Calculated properties

1. Li2MgCdBiSb (Pmm2, orthorhombic): HSE06 heat of formation -0.51 eV/atom
2. SrZnInGa2 (Imm2, orthorhombic): HISS cell volume per atom 22.3 Å³ per atom
3. LaSc2In (P4/mmm, tetragonal): MACE-MPA-0 (machine-learned potential) softest optical mode frequency at q = 0 (negative if unstable) 68.80 cm^-1
4. C15 TiCo2 (Fd-3m), +3% biaxial strain in the (110) plane, other dimensions held: PBEsol DOS within ~0.2 eV of EF 1.502 states/eV per atom, energy relative to the unstrained structure 33.48 meV per atom, half-trace of the in-plane stress tensor (compression negative) 14.00 GPa
5. KNa2VSe4 (I-42m, tetragonal): PBEsol (remark: doubtful) total (electronic + ionic) dielectric constant 12.3
6. Rh4Sb3AsSe4 (R3, rhombohedral): PBEsol longitudinal sound velocity vl (polycrystalline) 5.280 km/s, transverse elastic wave velocity in the polycrystal 2.988 km/s, Debye temperature (elastic) 370.7 K
7. Zn2InSb2 (P-3m1, trigonal): PET-OMat-S (machine-learned potential) C44 6.37 GPa, polycrystalline Poisson's ratio ν (Hill average) 0.389
8. Rb3KSe2 (P-4m2): PBEsol softest optical mode frequency at q = 0 (negative if unstable) 52.00 cm^-1, average electronic part of the relative permittivity 3.401, polarization-averaged long-wavelength refractive index 1.844
9. Zr2Si (I4/mcm, tetragonal): MACE-MPA-0 (machine-learned potential) cell volume per atom 19.3 Å³ per atom [observed: volume = 19.29 Å³/atom (diffraction)]
10. Mg2SiO4 (Fddd, orthorhombic): DD-r2SCANH calculated VBM–CBM gap 8.13 eV [observed: Mg2SiO4 (forsterite, Pnma): band gap = 8.4 eV (single crystal)]
11. AgCu2Sn (P4mm, tetragonal): WC DOS within ~0.2 eV of EF 0.276 states/eV per atom, mean magnitude of the group velocity on the Fermi surface 9.244 10⁵ m/s
12. WMo3S8 (P-6m2, hexagonal): LDA heat of formation -1.08 eV/atom
13. PdNiO2 (R-3m, rhombohedral), +1% biaxial strain in the (0001) plane, other dimensions held: MACE-MPA-0 (machine-learned potential) energy relative to the unstrained structure 1.452 meV per atom, half-trace of the in-plane stress tensor (compression negative) 2.061 GPa
14. Ba4SbBr5 (Immm): r²SCAN total (electronic + ionic) dielectric constant 8.9
15. SbAsTeSe2 (Cm, monoclinic): r2SCAN+rVV10 (remark: doubtful: it includes the strain energy of another functional's geometry) heat of formation -0.14 eV/atom
16. Ti3IrPdIn3 (P-6, hexagonal): PET-MAD-S 1.6 (machine-learned potential) heat of formation -0.54 eV/atom
17. NaZnSb (P-6m2, hexagonal): PBEsol Voigt–Reuss–Hill shear modulus 11.59 GPa, E_Hill 30.85 GPa, C11 104.6 GPa, C12 40.97 GPa, C13 2.88 GPa, C33 32.06 GPa
18. NH4At (Imm2), +1% biaxial strain in the (001) plane: N12 softest optical mode frequency at q = 0 (negative if unstable) 68.56 cm^-1, average electronic part of the relative permittivity 2.992, polarization-averaged long-wavelength refractive index 1.730
19. AlCu (P2_1/m, monoclinic): HSE06 calculated VBM–CBM gap 0.00 eV [observed: AlCu (C2/m): band gap = 0 eV (metallic, no gap)]
20. WCuAl4 (P4/mmm, tetragonal): r²SCAN ρλ figure of merit for c-axis transport 15.68 10⁻¹⁶ Ω m²
21. CdZnS2 (R3m, rhombohedral), +1.5% shear strain between [0001] and [11-20]: PBEsol softest optical mode frequency at q = 0 (negative if unstable) 34.45 cm^-1
22. In2GaAlP2As2 (Cm, monoclinic): GW (G₀W₀@HSE06) calculated VBM–CBM gap 1.66 eV
23. ZrTaRu (I4mm, tetragonal): LDA DOS within ~0.2 eV of EF 0.423 states/eV per atom, mean magnitude of the group velocity on the Fermi surface 5.425 10⁵ m/s
24. WAs2 (C2/m, monoclinic): r²SCAN distance from tungsten to the closest atom in its first coordination shell 2.583 Å, maximum distance from W to its first-shell neighbors 3.349 Å